cubic SrTiO3 (Pm-3m), -1% uniaxial strain along [110]; DFT (PBE); computed energy gap 1.82 eV [lab value: unstrained SrTiO3 (cubic perovskite, Pm-3m): band gap 3.2 eV]
Ag<sub>2</sub>Br<sub>3</sub> (R-3c); PBE+SOC; computed energy gap 0.00 eV
RuNiGaAl (P4mm), -1% biaxial strain in the (001) plane; DFT (PBE); computed energy gap 0.00 eV
LaYTa<sub>2</sub>O<sub>8</sub> (P2), +2% biaxial strain in the (010) plane; PBE0@PBE; computed energy gap 6.58 eV
In<sub>2</sub>Sb<sub>2</sub>AlP<sub>5</sub> (Cm); DFT (PBE); computed energy gap 0.00 eV
Cs<sub>2</sub>RbF<sub>3</sub> (I4/mmm), -1.2% biaxial strain in the (110) plane; PBE0@PBE; computed energy gap 7.97 eV
Cd<sub>3</sub>ZnS<sub>4</sub> (Pm), on the lattice of Cd3ZnSe4; DFT-LDA; computed energy gap 0.65 eV
Zn<sub>2</sub>STe (P-4m2), -3% biaxial strain in the (001) plane; DFT (PBE); computed energy gap 0.82 eV [lab value: unstrained ZnS0.5Te0.5 (alloy): band gap 2.36 eV]
SiPBr (Ima2), +3% uniaxial strain along [001]; HSE06@PBE; computed energy gap 1.63 eV
MgZnO<sub>2</sub> (R3m), -1.2% biaxial strain in the (0001) plane; TPSS; computed energy gap 1.73 eV [lab value: Mg0.5Zn0.5O (alloy): band gap 4.5 eV (film)]
Bi4S3Se3, sheet; SCAN; computed energy gap 1.06 eV
Co4NiSi10 (C2/m); RPBE; computed energy gap 0.00 eV
SnSi<sub>2</sub>O<sub>6</sub> (C222); HSE06@PBE; computed energy gap 5.15 eV
SrAuBi (P6<sub>3</sub>/mmc), -0.5% biaxial strain in the (10-10) plane; PBE+D3(BJ); computed energy gap 0.00 eV
AlB<sub>5</sub>N<sub>6</sub> (P-6m2); HSEsol; computed energy gap 4.65 eV
TiSiO4 (Cmmm); HSEsol; computed energy gap 2.59 eV
GeSi3 (R3m), at 2 GPa; B3PW91; computed energy gap 1.61 eV
AlN, 2D sheet; PBE0@PBE; computed energy gap 4.78 eV
AlH<sub>2</sub>F (P4/mmm); DFT (r2SCAN); computed energy gap 3.09 eV
GaAlAsSb (R3m); PBE+D3(BJ); computed energy gap 0.40 eV
TaNbCN (P3m1), -3.6% biaxial strain in the (10-10) plane; optB86b-vdW; computed energy gap 0.00 eV
H (Cmmm), +0.75% shear strain between [010] and [100]; HSE06@PBE; computed energy gap 9.81 eV [lab value: unstrained H2 (P63/mmc): band gap 14.5 eV (vacuum-ultraviolet absorption)]
Si3CGe2 (P3m1), +1.5% biaxial strain in the (0001) plane; DFT (PBEsol); computed energy gap 0.00 eV
aluminium chloride, 2D sheet, +2% biaxial strain in its plane; HSE06@PBE; computed energy gap 6.79 eV